tetragonal Ga5Al2Sb7 (I-4m2) was studied in SevenNet-0 (machine-learned potential), where its B0 equals 43 GPa.
Within TM, the (110) surface of MnRhNiAl (F-43m) (8.3 Å film) is found to have a WF of 4.74 eV.
orthorhombic Sc3HfZr2Ir6 (Cmmm) was studied in r²SCAN, where its average DOS within approximately ±0.4 eV of the Fermi level equals 0.533 states/eV per atom and its enthalpy of mixing ΔH_mix from the P4/mmm end members ScHfIr2 and ScZrIr2 equals 1.666 meV atom⁻¹.
Au3In2Sb (Cmcm) was studied in r2SCAN+SOC (remark: doubtful: it includes the strain energy of another functional's geometry), where its formation energy from the elements equals -0.21 eV atom⁻¹.
A (110)-cut slab of LiCaCoH6 (about 9 Å thick, with F for the outermost H) was studied in HSE06, where its computed bandgap energy equals 4.00 eV.
monoclinic ordered InAs0.375Sb0.625 (Cm) was studied in PBEsol, where its formation energy from the elements equals -0.10 eV atom⁻¹.
Within PBEsol, monoclinic AgAlSTe (Cc) is found to have a transverse sound velocity vt of the polycrystalline aggregate of 1.978 km s⁻¹ and a Debye characteristic temperature from elastic data of 227.0 K.
A neutral sulfur vacancy (V_S) in tetragonal ordered Rb2S0.5Se0.5 (P4/mmm) (48-atom cell, from the pure elements) was studied in SOGGA11 (remark: doubtful: it includes the strain energy of another functional's geometry), where its defect formation energy equals 3.57 eV.
Within r2SCAN+rVV10, a (1 0 0) slab of tetragonal BiTeS2O (P4/nmm) (11.8 Å film) is found to have a specific surface energy of 0.55 J/m2.
A neutral copper vacancy (Vac_Cu) in tetragonal Ag2CuVTe4 (P-42m) (32-atom cell) was studied in r²SCAN, where its average outward movement of the atoms coordinating the defect site equals -0.166 Å and its largest host-atom relaxation distance equals 0.171 Å.
Within GW (G0W0@r2SCAN), Fe substituting for Mo in scheelite-type BaMoO4 (I41/a) (1 in 4) is found to have a computed largest spacing between adjacent energy levels near the Fermi level of 4.063 eV and a computed occupied-unoccupied gap of 4.063 eV. Experimentally, undoped BaMoO4 (scheelite, I41/a) has an optical gap of 4.3 eV (powder, solid-state synthesis at 900 C, crystallite size 154 nm, UV-Vis absorption).
Within HSE06, a substitutional Ir impurity at the Bi site in Bi2Ge3O9 (P63/m) (substitution level 1/4) is found to have a substitution energy of 4.47 eV.
Within r²SCAN, sulfur substituting for phosphorus (S_P) in monoclinic RuAsP (P2/m) (12.5% S) is found to have a computed occupied-unoccupied gap of 0.000 eV.
Within HSEsol, a (0 0 1) slab of orthorhombic Fe2Pd7 (Fmmm) (11.6 Å film) is found to have a WF of 4.77 eV.
Within r²SCAN, zinc substituting for copper (Zn_Cu) in cubic TaIrCu4 (F-43m) (1 in 16) is found to have an average DOS within approximately ±0.4 eV of the Fermi level of 0.341 states/eV per atom.
A (0001) slab of rhombohedral Co2Se3 (R-3c) (5.2 Å film) was studied in PBEsol, where its specific surface energy equals 0.79 J/m2.
Within PBEsol, a neutral aluminum vacancy (V_Al) (next to 1 P and 3 Sb) in rhombohedral Al4PAsSb2 (R3m) (32-atom cell) (remark: doubtful) is found to have a total spin moment ms of the cell of 0.182 μ_B and a maximum local spin moment of 0.036 μ_B.
Within r²SCAN, a (10-11) slab of rhombohedral Ti2V2W3 (R-3m) (11.2 Å film) is found to have a net magnetic moment μ of 0.57 μB per atom.
rhombohedral ErHCl (R-3m) was studied in rVV10, where its atomic volume equals 18.9 A^3/atom. Experimentally, it has a volume of 17.95 Å³/atom (diffraction).
A neutral oxygen vacancy (V_O) (site 1 of 4) in triclinic KSO4 (P-1) (24-atom cell, from the pure elements) was studied in PBEsol, where its defect formation energy equals -0.34 eV.
Within SevenNet-0 (machine-learned potential), orthorhombic Cu2CdSiO4 (Pmn21) is found to have an isotropic shear modulus μ (Hill approximation) of 23.80 GPa, a Hill-averaged Young's modulus of 65.98 GPa, a highest Γ-point phonon frequency of the simulation cell of 858.1 1/cm, a Poisson's ratio (Voigt–Reuss–Hill average) of 0.386, an aggregate compressional wave velocity VP of 4.816 km s⁻¹ and a transverse sound velocity vt of the polycrystalline aggregate of 2.075 km s⁻¹.
Within rev-vdW-DF2, a nanosheet of triclinic SiAsS (P-1) (4 layers) is found to have an average electron effective mass of 0.31 m0.
A nanosheet of RhPoBr was studied in HSE06, where its cell length a equals 3.803 Å, its b-axis length equals 6.828 Å and its distance between the outermost atomic planes equals 2.888 Å.
Within PBEsol, a neutral Pt vacancy (4-fold site) in Y2Pt3AgGe4 (P-4m2) (30-atom cell) is found to have an average DOS within approximately ±0.4 eV of the Fermi level of 0.417 states/eV per atom.
Within r2SCAN+rVV10, a (0 0 1) slab of orthorhombic LaCrS3 (Pnma) (13.0 Å film) is found to have a maximum local spin moment of 2.925 μ_B.
A (001) film of RaCrS2 (about 9 Å thick (on the ordered crystal's own axes), with Te for the outermost S) was studied in HSE06, where its maximum local spin moment equals 3.513 μ_B.
Mn substituting for Cu in Cu2CdSnTe4 (I-42m) (25% Mn) was studied in B1WC (remark: doubtful: the moment doesn't fit the electron count, so bands are partly filled on this k-mesh), where its computed largest spacing between adjacent energy levels near the Fermi level equals 0.266 eV, its computed occupied-unoccupied gap equals 0.000 eV, its total spin moment ms of the cell equals 4.75 μ_B and its maximum local spin moment equals 4.349 μ_B.
trigonal In3Ga3P2As4 (P3m1) was studied in DSH, where its computed largest spacing between adjacent energy levels near the Fermi level equals 1.015 eV and its computed occupied-unoccupied gap equals 1.015 eV.
monoclinic Rb2CaBr4 (C2/m) was studied in HSE06, where its atomic volume equals 36.8 A^3/atom.
monoclinic Sr3Zn6Al3SiGe2 (C2) was studied in r²SCAN, where its D_calc equals 5.053 g/cm3, its average nearest-neighbor distance ⟨dNN⟩ equals 2.688 Å, its cell length a equals 5.988 Å, its b-axis length equals 11.10 Å, its lattice parameter c equals 9.426 Å and its cell angle beta (conventional cell) equals 107.5 degrees.
Within r²SCAN, neutral interstitial oxygen (O_i) in monoclinic Ca6Al2O (C2/m) (36-atom cell) is found to have a largest host-atom relaxation distance of 0.165 Å.
Within r²SCAN, monoclinic Cd2Ge2P3As (C2) is found to have an average distance from Ge to its 4 nearest neighbors of 2.363 Å.